Computed values

At the DFT-PBEsol level, MnSb in P63/mmc shows an atomic volume of 18.8 Å³ per atom. Experimentally, it has a volume of 21.26 Å³/atom (diffraction).

At the DFT (r2SCAN) level, the (110) tetragonal Pb₂SSe surface in P4mm (9.2 Å slab) shows an E_vac − E_CBM of 3.49 eV.

At the DFT (LDA) level, the (001) rock-salt LuBi surface (18.4 Å slab) shows a calculated VBM–CBM gap of 0.00 eV. When bulk LuBi (Fm-3m) is measured, the band gap is 0 eV (metallic, no gap).

According to PBE+D4, the (110) B3 AlAs surface (10.1 Å slab) has a valence band maximum below the vacuum level of 5.39 eV. When AlAs (F-43m) is measured, the ionisation energy is 6 eV.

According to DFT-PBE, tetragonal TaTiPN in I-4m2 has a calculated VBM–CBM gap of 0.00 eV.

At the r²SCAN+rVV10 level, rhombohedral MgZnSe₂ in R-3m shows a conduction-band effective mass of 0.24 m_e.

According to DFT (LDA), Co on the Li site (Co_Li) in tetragonal InLiO in P4/mmm (doped with 25% cobalt) has a total magnetization of the cell of 1.008 μ_B and a largest atomic spin magnetic moment of 0.930 μ_B.

At the DFT-PBE level, the (11-20) surface of Au3AgIn in P3m1 (4.6 Å film) shows a vacuum work function of 4.72 eV.